Computed values

formula & space group & case & method & remark & result & observed \\
\hline
cubic zirconium(III) nitride & - & -1.5% [111] uniaxial strain & DFT (PBEsol) & - & density of states within about 0.2 eV of the Fermi level 0.321 states/eV per atom; mean Fermi velocity 10.26 10⁵ m/s; Drude plasma energy (mean over directions) 8.882 eV; Drude plasma energy (in the basal plane) 8.890 eV; Drude plasma energy (along c) 8.865 eV; resistivity times mean free path, ρλ (mean over directions) 6.624 10⁻¹⁶ Ω m² & ZrN (Fm-3m): plasma energy 8.07 eV (at room temperature, by spectroscopic ellipsometry, on an epitaxial film), plasma energy 7.66 eV (film, 295 K, Drude-Lorentz fit to published optical spectra), plasma energy 7.35 eV (film, 295 K, Drude-Lorentz fit to published optical spectra) \\
C1 N1 Ti1 W1 & I4$_{1}$md & - & r2SCAN meta-GGA & - & density of states within about 0.2 eV of the Fermi level 0.489 states/eV per atom & - \\
C2 Hf1 Nb1 & R-3m & (11-20) plane strained biaxially by +3% & HSEsol & doubtful: the average over energy may be far from the value at the Fermi level itself, and can even change the other way & density of states within about 0.2 eV of the Fermi level 0.286 states/eV per atom & - \\
Ti3Te & Cmcm & - & optB88-vdW & - & density of states within about 0.2 eV of the Fermi level 0.953 states/eV per atom & - \\
Ga2 Se1 Te2 & R-3m & - & optB88-vdW & - & density of states within about 0.2 eV of the Fermi level 0.396 states/eV per atom & - \\
Co1 Ga1 Hf1 Mg1 & F-43m & - & DFT (PBEsol) & - & density of states within about 0.2 eV of the Fermi level 0.607 states/eV per atom; mean Fermi velocity 3.017 10⁵ m/s; shear modulus (Hill average) 47.66 GPa; Young's modulus (Hill average) 126.5 GPa; elastic constant C11 155.3 GPa; elastic constant C12 105.2 GPa & - \\
Ag1 In1 Zr2 & Pmm2 & - & LDA+SOC & - & density of states within about 0.2 eV of the Fermi level 0.848 states/eV per atom; mean Fermi velocity 2.714 10⁵ m/s & - \\
B1 Nb1 S1 & R-3m & in the NbBSe lattice & DFT-LDA & - & density of states within about 0.2 eV of the Fermi level 0.195 states/eV per atom & - \\
BaPdZn2Al & Imm2 & at 2 GPa & r2SCAN+SOC & - & density of states within about 0.2 eV of the Fermi level 0.460 states/eV per atom & - \\
2H-tantalum disulphide & P6$_{3}$/mmc & +1.5% [11-20] uniaxial strain & r2SCAN+D3(BJ) & - & density of states within about 0.2 eV of the Fermi level 0.768 states/eV per atom; energy relative to the unstrained cell 2.311 meV/atom; uniaxial stress, positive in tension 2.626 GPa & - \\
Ga1 V1 & Cmmm & - & HSE06 hybrid DFT & - & density of states within about 0.2 eV of the Fermi level 0.361 states/eV per atom; mean Fermi velocity 6.621 10⁵ m/s & - \\
Heusler ScCu$_{2}$In & - & - & DFT (PBEsol) & - & density of states within about 0.2 eV of the Fermi level 0.363 states/eV per atom; mean Fermi velocity 6.092 10⁵ m/s; Drude plasma energy (mean over directions) 4.931 eV; resistivity times mean free path, ρλ (mean over directions) 12.96 10⁻¹⁶ Ω m² & - \\